Simulation summary

Calculations on Ga14O20S in P-1, triclinic with r²SCAN yield a mean atomic volume of 10.8 A^3/atom.

With r2SCAN+rVV10, we obtain for hexagonal dysprosium(III) oxide a mean atomic volume of 13.3 A^3/atom. As measured, Dy2O3 (Ia-3) has a volume of 15.01 Å³/atom (diffraction).

Calculations on cupric nitrate in Pmc21, orthorhombic with r2SCAN+U+rVV10 yield a mean atomic volume of 13.3 A^3/atom. As measured, Cu(NO3)2 (Pmn21) has a volume of 12.92 Å³/atom (diffraction).

With HSE, we obtain for copper(I) orthovanadate in C2/c, monoclinic a mean atomic volume of 12.3 A^3/atom.

With GGA-PBEsol, we obtain for the Ag-Cd-Al compound Ag4Cd2Al3 in R3m, rhombohedral a mean atomic volume of 17.1 A^3/atom.

With r²SCAN, we obtain for AsLiS4Zn in I-4, tetragonal a mean atomic volume of 22.3 A^3/atom.

With r²SCAN, we obtain for Ni8Al2Si (nickel aluminum silicide) in P4/mmm, tetragonal a mean atomic volume of 11.3 A^3/atom.

With r²SCAN, we obtain for the Ba-La-Pd compound BaLaPd2 in Pbcm, orthorhombic a mean atomic volume of 28.2 A^3/atom.

Calculations on O6Te2Zn in Pbcn, orthorhombic with HSE yield a mean atomic volume of 14.0 A^3/atom.

Calculations on CsLaMgTe3 in Cmcm with r2SCAN+rVV10 yield a mean atomic volume of 39.9 A^3/atom.

With r²SCAN, we obtain for Ca4Li4S5Si2 in P-3m1, trigonal a mean atomic volume of 19.8 A^3/atom.

With r²SCAN, we obtain for NiAgAl in P4mm a mean atomic volume of 13.6 A^3/atom.

With r²SCAN, we obtain for Ba3SnS5 (barium tin sulfide) in P4/ncc, tetragonal a mean atomic volume of 29.3 A^3/atom.

With r²SCAN, we obtain for LaN3O2P2 in P21/c, monoclinic a mean atomic volume of 12.5 A^3/atom.

Calculations on the Tc-Ni-Pd compound Tc23Ni6Pd15 in Pm, monoclinic with r²SCAN yield a mean atomic volume of 13.8 A^3/atom.

With r²SCAN, we obtain for Al2Cr3O12 in Pbcn a mean atomic volume of 11.3 A^3/atom.

Calculations on Al5Rb2Ru12Sb2Zr9 in P-4m2, tetragonal with r²SCAN yield a mean atomic volume of 19.4 A^3/atom.

Calculations on CsCuSnS3 in P-4m2 with r2SCAN+rVV10 yield a mean atomic volume of 25.6 A^3/atom.

Calculations on Tl2Ti5O11 (thallium titanium oxide) in C2/m, monoclinic with r2SCAN+U+rVV10 yield a mean atomic volume of 13.8 A^3/atom.

Calculations on CsZr9Se12 (cesium zirconium selenide) in P-62m, hexagonal (no spin) with r²SCAN yield a mean atomic volume of 25.9 A^3/atom.

Calculations on Hf4N3P2 in R-3m, rhombohedral with r²SCAN yield a mean atomic volume of 13.8 A^3/atom.

Calculations on AsLa3N in Cmcm, orthorhombic with r²SCAN yield a mean atomic volume of 25.1 A^3/atom.

With r²SCAN, we obtain for B2Hf3Te in P63/mmc, hexagonal a mean atomic volume of 17.1 A^3/atom.

Calculations on S2Sc5Se6 in P21, monoclinic with r²SCAN yield a mean atomic volume of 24.2 A^3/atom.